DFT results

Ru₆LaDyC₄ [No. 191] by PET-OMat-S (machine-learned potential) → atomic volume 12.9 Å3/atom
CdMnCl₄, freestanding sheet by GGA-PBE → magnetization M 0.83 μ_B/atom
VSe₂, freestanding sheet by GGA-PBE → VBM depth below vacuum 5.44 eV
TaScSr₂O₆ [No. 38] by GGA-PBEsol → bulk modulus B0 157 GPa
CdK₂H₂Br₂ [No. 123] by r2SCAN+D3(BJ) → CBM effective mass 0.49 m0
ZrGe₃O₈ [No. 13], P2/c-ordered, unlike-pair fraction 25% by r2SCAN0 → calculated Eg 5.74 eV
fluorite-type In₂Au by SevenNet-0 (machine-learned potential) → bulk modulus B0 47 GPa
TiMoN2 [P-6], +1.5% biaxial strain in the (0001) plane by GGA-PBEsol → εzz (z normal to the (0001) plane) -0.591 %
Ga₆SeS₅ [No. 8], (100) biaxial strain, ε = +3% by PBE+D3(BJ) → calculated Eg 1.08 eV
CoNi2Si6 [Immm], -0.8% biaxial strain in the (001) plane by DFT-LDA → unit cell dimension a 3.729 Å, lattice parameter b 5.279 Å, c-axis length 11.33 Å, density 5.135 g/cm³, mean nearest-neighbour distance 2.283 Å, shortest Ni–neighbor distance in the first coordination shell 2.293 Å
Ge₂Sc₂Te₅ [No. 164], uniaxial strain ε = +0.75% along [0001] by rev-vdW-DF2 → atomic volume 28.7 Å3/atom
AlCu [No. 166] by GGA-PBEsol → mean density of states in a window of roughly ±0.2 eV centred on EF 0.348 states/eV per atom, mean Fermi velocity ⟨vF⟩ 8.782 10⁵ m/s, shear modulus (VRH average) 45.56 GPa, Hill Young's modulus EH 121.4 GPa, elastic tensor component C11 162.0 GPa, elastic tensor component C12 106.0 GPa; vs lab value: AlCu (body-centred orthorhombic): Young's modulus 138 GPa
AlF₃ [No. 221], (001) biaxial strain, ε = +1% by DFT-LDA → energy relative to the unstrained structure 2.525 meV atom⁻¹, average in-plane stress (tensile positive) 3.547 GPa
ordered Mg₀.₂₅Zn₀.₇₅O [No. 156] by GGA-PBE (remark: doubtful) → average high-frequency dielectric constant 4.389, polarization-averaged long-wavelength refractive index 2.095
ReMoO6 [Pmm2], -1.5% uniaxial strain along [010] by GGA-PBEsol → maximum distance from Mo to its first-shell neighbors 2.056 Å, mean strain normal to the load axis 0.224 %
P [Cmce] by PBE+D3(BJ) → atomic volume 17.6 Å3/atom; vs lab value: volume 19.03 Å³/atom (293 K, diffraction)
ordered Ge₀.₅Si₀.₅O₂ [No. 109] by GW (G0W0@PBE) → calculated minimum direct band gap 5.898 eV
AlTiN₂ [No. 59] by MACE-MPA-0 (machine-learned potential) (remark: without LO-TO splitting) → maximum zone-center phonon frequency (no LO-TO splitting) 658 1/cm
ordered Hf₀.₅Zr₀.₅O₂ [No. 50], (100) biaxial strain, ε = +2% by GGA-PBE → unit cell dimension a 5.067 Å, lattice parameter b 5.366 Å, c-axis length 5.210 Å, density 7.823 g/cm³, mean nearest-neighbour distance 2.072 Å, shortest Zr–neighbor distance in the first coordination shell 2.077 Å
Ir5Ge2Si3 [P4/mmm] by GGA-PBE (remark: doubtful: it includes the strain energy of another functional's geometry) → formation energy per atom -0.20 eV/atom
ordered Ge₀.₂₅Si₀.₇₅O₂ [No. 65], (001) biaxial strain, ε = +1.6% by GGA-PBE → harmonic average of the effective mass of holes over crystal directions 1.343 m0
ordered NbSe₁.₅Te₀.₅, freestanding sheet by rev-vdW-DF2 → calculated Eg 0.00 eV
ordered MnSe₀.₇₅Te₀.₂₅, freestanding sheet, uniaxial ε = +0.75% along the shortest lattice translation by GGA-PBEsol → mean density of states in a window of roughly ±0.2 eV centred on EF 0.491 states/eV per atom, spin polarisation near the Fermi level 37.96 %, largest local magnetic moment (spin contribution) 1.572 Bohr magnetons, energy relative to the unstrained structure 0.068 meV atom⁻¹, uniaxial stress as force per unit width (positive for tension) 0.172 N/m
TaNbSeSTe2 [P3m1], at 8 GPa by r2SCAN+D3(BJ) → mean density of states in a window of roughly ±0.4 eV centred on EF 0.727 states/eV per atom